DFT results

Compound	Symmetry	System	Method	Remark	Result	observed
KTlTeH<sub>6</sub>	P4<sub>2</sub>/mmc	P = 3 GPa	DFT (LDA)	-	cell parameter a 5.515 Å; length of lattice vector c 7.758 Å; mass density 5.307 g/cm³; mean nearest-neighbor separation 2.141 Å; mean distance between the H site and its first-shell neighbors 1.976 Å	-
Cd<sub>3</sub>CTe	Pmmm	-	DFT-PBE	-	cell parameter a 3.844 Å; length of lattice vector c 7.080 Å; mass density 6.675 g/cm³; mean nearest-neighbor separation 2.451 Å; minimum distance from C to its nearest neighbors 2.179 Å; longest C–neighbour distance in the first coordination sphere 2.179 Å	-
aluminum gallium phosphide (AlGaP<sub>2</sub>)	P-4m2	P-4m2 site ordering, fraction of unlike pairs = 67%	DFT-PBEsol	-	cell parameter a 3.865 Å; length of lattice vector c 16.35 Å; mass density 3.236 g/cm³; mean nearest-neighbor separation 2.364 Å	-
MgAu2CrF7	Imma	-	PBE+U	-	cell parameter a 7.379 Å; b 10.21 Å; length of lattice vector c 8.492 Å	-
Na2MgSe2	Ibam	-	DFT-PBEsol	-	cell parameter a 7.015 Å; b 11.33 Å; length of lattice vector c 6.301 Å; mass density 3.026 g/cm³; mean nearest-neighbor separation 2.684 Å; minimum distance from Se to its nearest neighbors 2.567 Å	-
intermetallic PtNi<sub>5</sub>	Pmmm	-2% strain applied along the [001] axis	DFT-PBE	-	cell parameter a 2.601 Å; b 3.582 Å; length of lattice vector c 7.548 Å; mass density 11.54 g/cm³; mean nearest-neighbor separation 2.437 Å; minimum distance from Pt to its nearest neighbors 2.576 Å	-
Cd<sub>8</sub>S<sub>5</sub>Se<sub>3</sub>	Pm	+1% strain applied along the [001] axis	DFT (LDA)	-	cell parameter a 6.748 Å; b 4.128 Å; length of lattice vector c 14.53 Å; mass density 5.319 g/cm³; mean nearest-neighbor separation 2.522 Å; minimum distance from Se to its nearest neighbors 2.589 Å	-
calcium stannate	R3m	P = 4 GPa	DFT (LDA)	-	cell parameter a 5.580 Å; length of lattice vector c 6.990 Å; mass density 5.466 g/cm³; mean nearest-neighbor separation 2.054 Å; minimum distance from O to its nearest neighbors 1.970 Å; longest O–neighbour distance in the first coordination sphere 2.021 Å	CaSnO3 (perovskite type, Pnma) at ambient pressure: density = 5.572 g/cm³ (X-ray cell volume)
manganese bismuth	P6<sub>3</sub>/mmc	-	DFT-PBEsol	-	cell parameter a 4.222 Å; length of lattice vector c 5.640 Å; mass density 10.07 g/cm³; mean nearest-neighbor separation 2.816 Å	a = 4.29 Å (hP4), density = 9.013 g/cm³ (low-temperature phase (LTP), calculated from unit cell)
Sn<sub>3</sub>S<sub>5</sub>Se	P3m1	+0.75% equibiaxial strain in (0001)	PBE+D3(BJ)	-	cell parameter a 3.724 Å; length of lattice vector c 17.38 Å; mass density 4.736 g/cm³; mean nearest-neighbor separation 2.610 Å; minimum distance from Sn to its nearest neighbors 2.597 Å; longest Sn–neighbour distance in the first coordination sphere 2.694 Å	-
CdMg4S4Te	R3m	+1% biaxial strain in the (0001) plane	DFT-PBE	-	cell parameter a 4.199 Å; length of lattice vector c 50.64 Å; mass density 3.000 g/cm³; mean nearest-neighbor separation 2.519 Å; minimum distance from Te to its nearest neighbors 2.764 Å; longest Te–neighbour distance in the first coordination sphere 2.822 Å	-
magnesium zinc chloride (MgZnCl<sub>4</sub>)	C2/m	+1.2% equibiaxial strain in (100)	PBE+D3(BJ)	-	cell parameter a 11.78 Å; b 3.627 Å; length of lattice vector c 6.273 Å; mass density 2.914 g/cm³; mean nearest-neighbor separation 2.489 Å; minimum distance from Mg to its nearest neighbors 2.504 Å	-
intermetallic Zr<sub>2</sub>In<sub>3</sub>Al<sub>3</sub>	P-4m2	-1.5% strain applied along the [001] axis	DFT-PBE	-	cell parameter a 4.326 Å; length of lattice vector c 8.506 Å; mass density 6.340 g/cm³; mean nearest-neighbor separation 3.006 Å; minimum distance from Zr to its nearest neighbors 2.985 Å; longest Zr–neighbour distance in the first coordination sphere 3.083 Å	-
gray antimony (Sb)	-	-	DFT-PBE	-	cell parameter a 4.368 Å; mass density 6.410 g/cm³; mean nearest-neighbor separation 2.945 Å; minimum distance from Sb to its nearest neighbors 2.945 Å; longest Sb–neighbour distance in the first coordination sphere 2.945 Å	a = 4.308 Å (grey, rhombohedral), density = 6.684 g/cm³ (hexagonal, 298 K)
zirconium tetrachloride	P2/c	+0.75% equibiaxial strain in (010)	PBE+D3(BJ)	-	cell parameter a 6.372 Å; b 7.367 Å; length of lattice vector c 6.255 Å; mass density 2.782 g/cm³; mean nearest-neighbor separation 2.397 Å; minimum distance from Cl to its nearest neighbors 2.326 Å	ZrCl4 (P2/c): a = 6.361, b = 7.407, c = 6.256 Å (X-ray diffraction, on the paper's own axes); unstrained ZrCl4 (monoclinic, P2/c): density = 2.803 g/cm³ (288 K)
PdNi3Sn4	Pm	-	DFT-PBEsol	-	cell parameter a 5.944 Å; b 3.810 Å; length of lattice vector c 5.999 Å; mass density 9.258 g/cm³; mean nearest-neighbor separation 2.553 Å; β (conventional cell) 90.02 degrees	-
MoReS<sub>2</sub>Te<sub>2</sub>	P3m1	+1.6% strain applied along the [0001] axis	PBE+D3(BJ)	-	cell parameter a 3.276 Å; length of lattice vector c 13.08 Å; mass density 8.214 g/cm³; mean nearest-neighbor separation 2.507 Å; minimum distance from Re to its nearest neighbors 2.363 Å; longest Re–neighbour distance in the first coordination sphere 2.363 Å	-
alpha-molybdenum digermanide	-	+1.2% strain applied along the [100] axis	DFT-PBEsol	-	cell parameter a 6.399 Å; b 3.422 Å; length of lattice vector c 8.533 Å; mass density 8.575 g/cm³; mean nearest-neighbor separation 2.582 Å; minimum distance from Mo to its nearest neighbors 2.561 Å	MoGe2 (Pnma): a = 6.343, b = 3.451, c = 8.582 Å (diffraction, on the paper's own axes); unstrained MoGe2 (β, MoSi2 type, I4/mmm): density = 8.91 g/cm³ (calculated from X-ray cell)
indium gallium nitride (InGa<sub>4</sub>N<sub>5</sub>)	R3m	+1.5% equibiaxial strain in (0001)	DFT (LDA)	-	cell parameter a 3.265 Å; length of lattice vector c 39.41 Å; mass density 6.349 g/cm³; mean nearest-neighbor separation 1.945 Å; minimum distance from In to its nearest neighbors 2.072 Å; longest In–neighbour distance in the first coordination sphere 2.153 Å	-
spinel germanium nitride	-	-	DFT-PBE	-	cell parameter a 8.312 Å; mass density 6.336 g/cm³; mean nearest-neighbor separation 1.945 Å	a = 8.213 Å (γ, spinel), density = 6.57 g/cm³ (γ, spinel)
intermetallic IrAgCuIn	Pmmm	-1.5% equibiaxial strain in (001)	DFT (r2SCAN)	-	cell parameter a 3.776 Å; b 3.877 Å; length of lattice vector c 4.233 Å; mass density 12.82 g/cm³; mean nearest-neighbor separation 2.706 Å; minimum distance from Ir to its nearest neighbors 2.706 Å	-
HFeS<sub>2</sub>	Cmcm	P = 9 GPa	DFT-PBEsol	doubtful	cell parameter a 3.232 Å; b 14.41 Å; length of lattice vector c 4.280 Å; mass density 4.030 g/cm³; mean nearest-neighbor separation 1.873 Å; minimum distance from H to its nearest neighbors 1.585 Å	-
C54 titanium disilicide	Fddd	-1% equibiaxial strain in (001)	DFT (LDA)	-	cell parameter a 4.686 Å; b 8.056 Å; length of lattice vector c 8.480 Å; mass density 4.317 g/cm³; mean nearest-neighbor separation 2.508 Å; minimum distance from Ti to its nearest neighbors 2.520 Å	TiSi2 (Fddd): a = 4.8, b = 8.268, c = 8.552 Å (diffraction, on the paper's own axes); unstrained TiSi2 (Fddd): density = 4.1 g/cm³
Zr2O3Se	Pmm2	-	DFT-PBE	-	cell parameter a 3.988 Å; b 7.263 Å; length of lattice vector c 7.587 Å; mass density 4.676 g/cm³; mean nearest-neighbor separation 2.127 Å	-
Ga2Al3P3As2	R3m	+0.75% biaxial strain in the (0001) plane	DFT-PBE	-	cell parameter a 3.988 Å; length of lattice vector c 48.32 Å; mass density 3.467 g/cm³; mean nearest-neighbor separation 2.412 Å; minimum distance from Ga to its nearest neighbors 2.391 Å; longest Ga–neighbour distance in the first coordination sphere 2.488 Å	-
intermetallic Nb<sub>6</sub>PtPd	P4/mmm	-0.5% equibiaxial strain in (110)	DFT-PBE	-	cell parameter a 4.494 Å; length of lattice vector c 6.818 Å; mass density 10.36 g/cm³; mean nearest-neighbor separation 2.821 Å; minimum distance from Nb to its nearest neighbors 2.820 Å; longest Nb–neighbour distance in the first coordination sphere 3.409 Å	-
Na2BaNBr	P4/mmm	-	DFT-PBEsol	-	cell parameter a 4.785 Å; length of lattice vector c 5.388 Å; mass density 3.732 g/cm³; mean nearest-neighbor separation 2.651 Å; minimum distance from Ba to its nearest neighbors 2.694 Å; longest Ba–neighbour distance in the first coordination sphere 2.694 Å	-
NaLi2CuTiSe4	P-42m	-	DFT-PBE	-	cell parameter a 6.291 Å; length of lattice vector c 5.744 Å; mass density 3.391 g/cm³; mean nearest-neighbor separation 2.512 Å; minimum distance from Li to its nearest neighbors 2.624 Å; longest Li–neighbour distance in the first coordination sphere 2.624 Å	-
ZnSbAsO	P4/nmm	-	DFT (r2SCAN)	-	cell parameter a 3.895 Å; length of lattice vector c 8.982 Å; mass density 6.778 g/cm³; mean nearest-neighbor separation 2.403 Å; minimum distance from O to its nearest neighbors 2.274 Å; longest O–neighbour distance in the first coordination sphere 2.274 Å	-
LiHNb<sub>2</sub>O<sub>6</sub>	R3	P = 6 GPa	DFT-PBEsol	-	cell parameter a 4.793 Å; length of lattice vector c 13.98 Å; mass density 5.189 g/cm³; mean nearest-neighbor separation 1.724 Å; minimum distance from Nb to its nearest neighbors 1.860 Å; longest Nb–neighbour distance in the first coordination sphere 2.030 Å	-
iron nickel arsenide (Fe<sub>3</sub>NiAs<sub>2</sub>)	Pmc2<sub>1</sub>	-	DFT-PBE	-	cell parameter a 3.685 Å; b 6.835 Å; length of lattice vector c 5.984 Å	-
Lu2FeCo3	P63/mmc	-	DFT-PBE	-	cell parameter a 5.085 Å; length of lattice vector c 7.980 Å	-